First-principles data

| Compound | Symmetry | Case | Functional | Remark | Result | expt. |
|---|---|---|---|---|---|---|
| L10-ordered FeAu | - | - | EAM (force field) | - | V/N 14.2 A^3/atom | - |
| In2SnS | No. 122 | - | r²SCAN+rVV10 | - | calculated E_g 0.00 eV | - |
| C6F4S4 | No. 14 | - | HSE06+D3(BJ) | - | electron effective mass m* 1.31 m_e | - |
| Zn3SbI3 | Pm | - | SG4 | - | harmonic mean of the directional hole effective masses 0.229 m_e | - |
| VMnCo4Ga2 | No. 166 | R-3m order with 100% unlike pairs | PBEsol+DMFT | - | calculated E_g 0.00 eV | - |
| PbIn2O4 | No. 166 | - | LDA | - | V/N 15.8 A^3/atom | - |
| bromine | No. 139 | - | GW (G0W0 from PBE) | doubtful: the k-mesh, or the interpolation on it, may be too coarse | N(E) within ~0.2 eV of E_F 0.325 states/eV per atom; avg. Fermi velocity v_F 16.75 10⁵ m/s | - |
| Au2SiSTe2 | No. 107 | - | PET-OMat-S (machine-learned potential) | without LO-TO splitting | ω_max(Γ) 394 cm⁻¹ | - |
| HfCr6Ge6 | No. 191 | - | GGA-PBE | - | net spin moment 0.00 Bohr magnetons per atom | - |
| In4Sn4Bi3Sb | P-43m | at 1 GPa | PET-OMat-S (machine-learned potential) | - | V/N 33.7 A^3/atom | - |
| GaSb2Se | No. 12 | started as P-1 | GGA-PBEsol | - | ΔH_f -0.16 eV per atom | - |
| CsYHgSe3 | No. 63 | +1.5% uniaxial strain along [010] | r²SCAN | - | electron effective mass m* 0.27 m_e | - |
| C54 titanium disilicide | - | +2.25% shear strain between [100] and [001] | LDA | - | calculated E_g 0.00 eV | unstrained TiSi2 (Fddd): band gap = 0 eV (a metal, no gap) |
| D022 niobium trialuminide | - | - | rSCAN | doubtful: it includes the strain energy of another functional's geometry | structural energy difference relative to the Pm-3m form -169.7 meV/atom | - |
| strontium molybdate(IV) | No. 74 | +1.6% biaxial strain in the (001) plane | HSE | - | calculated E_g 0.00 eV | - |
| ThCr2Si2-type BaRh2As2 | - | +2% uniaxial strain along [001] | WC | - | V/N 21.1 A^3/atom | - |
| Co6NiTa2V2 | No. 156 | - | r²SCAN+rVV10 | - | ΔH_f 0.03 eV per atom | - |
| AlB2-type TaB2 | P6/mmm | - | r²SCAN | - | V/N 9.1 A^3/atom | volume = 8.90 Å³/atom (diffraction) |
| HgCoC4N4Se4 | No. 82 | - | HISS | - | harmonic mean of the directional hole effective masses 3.860 m_e; maximum local spin moment 2.622 Bohr magnetons | - |
| Hg2GeSiAs4 | No. 1 | - | PBEsol+D3 | - | N(E) within ~0.4 eV of E_F 0.235 states/eV per atom | - |
| Cd2PtSn | No. 36 | +1% uniaxial strain along [001] | r²SCAN | - | V/N 21.1 A^3/atom | - |
| ThSi2-type YSi2 | I41/amd | - | PET-MAD-S 1.6 (machine-learned potential) | - | C44 25.02 GPa; Voigt-Reuss-Hill Poisson ratio ν_VRH 0.367; longitudinal sound speed in the polycrystalline material 5.268 km s⁻¹; aggregate shear-wave velocity V_S 2.415 km s⁻¹; Debye temperature from elastic constants 302.9 K | - |
| Ru4Cu3Ag2 | No. 44 | - | mBEEF | - | calculated E_g 0.00 eV | - |
| Co5B2 | No. 15 | - | r²SCAN | doubtful: the result may have an error that comes from the set-up or the analysis | minimum optical phonon frequency ω_min at the Γ point (imaginary modes negative) -338.1 cm⁻¹ | - |